Simulation summary

NaSi2N3 (Cmc21), (110) surface, 9.5 Å film
functional: GGA-PBEsol
ionization potential: 4.50 eV

trigonal Al3AsNP (P3m1), (11-20) face, 7.3 Å slab
functional: rSCAN
ionization potential: 5.56 eV

rock-salt germanium(II) telluride, (100) face, 18.0 Å slab
functional: GGA-PBEsol
remark: doubtful: the cells may differ in a second way, such as a distortion that only some of them made, so their differences needn't come from the stated change
ionization potential: 4.33 eV

YSc3InN5 (Imm2), (010) surface, 4.6 Å film
functional: GGA-PBE
ionization potential: 3.68 eV

S3Sb4Se3, nanosheet
functional: rVV10
ionization potential: 5.31 eV

GeS (R3m), (11-20) surface, 5.6 Å film
functional: BLYP
ionization potential: 4.38 eV
measured: GeS (orthorhombic (GeS-type, Pnma)): ionisation energy = 5.7 eV (photoemission)

BiSbSe2Te (R3m), sheet, 2 layers
functional: r2SCAN+rVV10
ionization potential: 5.61 eV

SrIn2P2 (P63/mmc), (11-20) surface, 8.3 Å film
functional: GGA-PBE
ionization potential: 3.63 eV

cubic boron antimonide (BSb) (F-43m), (110) face, 7.4 Å slab
functional: r²SCAN
ionization potential: 4.92 eV

trigonal HgN2Ti (P3m1), (11-20) face, 5.1 Å slab
functional: GGA-PBE
ionization potential: 4.62 eV

rock-salt caesium chloride (Fm-3m), (001) face, 6.9 Å slab
functional: vdW-DF-C09
ionization potential: 5.50 eV
measured: CsCl (Pm-3m): ionisation energy = 7.71 eV (photoelectric threshold)

tetragonal HfSe4Ti (I41/amd), (110) face, 6.2 Å slab
functional: DFT-LDA
ionization potential: 6.13 eV